Computed values

Formula	Space group	System	Functional	Remark	Result	measured
CaTa2V2O11	R-3m, rhombohedral	-	PBE+U	-	magnetic moment per atom 0.00 μ_B/atom	-
Cs2TlFeF6	Fm-3m	-	GGA-PBEsol	-	magnetic moment per atom 0.50 μ_B/atom	-
D022 VNi3	I4/mmm	-	GGA-PBE	-	volume per atom 11.2 Å³/atom	volume = 11.14 Å³/atom (diffraction)
Sn2C3Si3	Cm, monoclinic	-	r²SCAN	-	calculated bandgap 0.00 eV	-
ZnGeCl6	R-3	-	WC	-	conduction-band effective mass 0.52 m_e	-
AlB3N4	P-4m2, tetragonal	+3% biaxial strain in the (110) plane	r²SCAN	-	unit cell dimension a 2.685 Å; unit-cell edge length c 7.999 Å; crystal density 3.329 g/cm³; mean distance to the closest neighbouring atom 1.649 Å; d_min(Al–first shell) 1.841 Å; longest Al–neighbour distance in the first coordination sphere 1.841 Å	-
CaGaGeH	P3m1	-	PET-OMat-S (machine-learned potential)	-	volume per atom 17.8 Å³/atom	volume = 17.90 Å³/atom (diffraction)
MgTe	Fm-3m	started as P3121	LDA	doubtful: it includes the strain energy of another functional's geometry	ΔE relative to the B1 phase 2.25 meV atom⁻¹	-
Co3O2F4	Pmn2_1, orthorhombic	-	GGA-PBE	not the ground state	enthalpy of formation -1.45 eV atom⁻¹	-
BaMnPBi	I4/mmm, tetragonal	-	PET-OMat-S (machine-learned potential)	without LO-TO splitting	top zone-centre optical mode 290 cm-1	-
Y2ScAlO6	P-6m2, hexagonal	-	GGA-PBEsol	-	unit cell dimension a 3.510 Å; unit-cell edge length c 11.73 Å; crystal density 4.586 g/cm³; mean distance to the closest neighbouring atom 2.009 Å; d_min(Al–first shell) 1.791 Å; longest Al–neighbour distance in the first coordination sphere 1.791 Å	-
cubic strontium titanium trioxide	-	-0.8% uniaxial strain along [111]	rigid-ion Morse (force field)	-	total energy per atom referenced to zero strain 0.736 meV atom⁻¹; uniaxial stress (+ tensile, − compressive) -2.447 GPa	-
AgCu5Sn2	Pmm2, orthorhombic	+1.6% biaxial strain in the (001) plane	PET-OMAD-S (machine-learned potential)	-	volume per atom 14.7 Å³/atom	-
AuBr (aurous bromide)	I4_1/amd, tetragonal	at 6 GPa	r²SCAN	-	calculated minimum direct band gap 1.470 eV	-
WReS4	P-6m2, hexagonal	at 6 GPa	optB88-vdW	-	N(E) within ~0.2 eV of E_F 0.593 states/eV per atom	-
SbGaAl2N4	P-42m, tetragonal	-	GGA-PBEsol	-	N(E) within ~0.2 eV of E_F 0.300 states/eV per atom	-
Cu3Sn	P63/mmc	-	GGA-PBEsol	-	T_m 889.6 K	Cu3Sn (Cmcm): melting point = 700 °C (approximate, after solid-state transition at 676 C)
ordered Ge0.2Si0.8C	R3m, rhombohedral	-	LDA	doubtful: it includes the strain energy of another functional's geometry	enthalpy of formation 0.55 eV atom⁻¹	-
ordered GaAs0.5Sb0.5	P3m1, trigonal	-	MS2	-	volume per atom 25.7 Å³/atom	-
CdS	P63/mmc	-	HSE	-	calculated bandgap 1.62 eV	CdS (hexagonal (greenockite)): band gap = 2.42 eV (direct)
PbHgSe2	R-3m, rhombohedral	-	GGA-PBE	doubtful	N(E) within ~0.2 eV of E_F 0.161 states/eV per atom	-
HfSn2GeO8	P2/m, monoclinic	-	MACE-MPA-0+D3(BJ) (machine-learned potential)	-	enthalpy of formation -2.34 eV atom⁻¹	-
PbTe (lead monotelluride)	-	2D sheet	optB88-vdW	-	in-plane ⟨Y_2D⟩ 40.58 N/m	-
InVP2Br2	P-6m2, hexagonal	-2% uniaxial strain along [1-100]	PBE+D3(BJ)	-	strain averaged over the two transverse directions 0.628 %	-